{"formula": "ScS", "sg": "P63/mmc", "xc": "r2SCAN+rVV10", "density of states within about 0.2 eV of the Fermi level [states/eV per atom]": 0.534, "mean Fermi velocity [10⁵ m/s]": 4.354}
{"formula": "Ga2Sc2BN5", "sg": "Imm2", "case": "cell parameters taken from Ga2Al2BN5", "xc": "r²SCAN", "remark": "without LO-TO splitting", "highest zone-center phonon [cm⁻¹]": 975}
{"formula": "AlAgSeS", "sg": "P3m1", "xc": "HSE06", "remark": "without LO-TO splitting", "highest zone-center phonon [cm⁻¹]": 451}
{"formula": "CaLu2AlO", "sg": "P4/mmm", "xc": "SevenNet-0 (machine-learned potential)", "elastic constant C44 [GPa]": 35.87, "Poisson's ratio (Hill average)": 0.288, "longitudinal speed of sound in a polycrystal [km/s]": 4.479, "transverse speed of sound in a polycrystal [km/s]": 2.445, "elastic Debye temperature [K]": 298.8}
{"formula": "GaAlAsSb", "sg": "P3m1", "case": "4 GPa", "xc": "LDA", "theoretical smallest direct gap [eV]": 0.476}
{"formula": "half-Heusler ScPtSb", "case": "-3% (110) biaxial strain, out-of-plane dimension fixed", "xc": "TPSSh", "theoretical band gap [eV]": 0.88}
{"formula": "YIrZn", "sg": "Cmcm", "xc": "r²SCAN", "volume [Å³ per atom]": 18.8}
{"formula": "BaSrSi8O18", "sg": "P312", "xc": "GGA-PBEsol", "volume [Å³ per atom]": 12.1}
{"formula": "LiNb3O8", "sg": "Cm", "xc": "r²SCAN", "volume [Å³ per atom]": 13.3, "experimental value": "LiNb3O8 (P21/c): volume 11.39 Å³/atom (diffraction)"}
{"formula": "Zn9Li", "sg": "P4/mmm", "xc": "SOGGA", "volume [Å³ per atom]": 14.0}
{"formula": "Zr2SiGe", "sg": "Pmn21", "xc": "AM05", "remark": "doubtful: it includes the strain energy of another functional's geometry", "energy of mixing from ZrSi and ZrGe in the Pnma structure [meV/atom]": 10.58}
{"formula": "PbHgSe2", "sg": "R3m", "xc": "r2SCAN+rVV10", "density [g/cm³]": 7.255, "mean distance to the nearest neighbour [Å]": 2.703, "lattice constant a [Å]": 4.325, "mean distance from the Pb site to its 4 nearest neighbours [Å]": 2.906}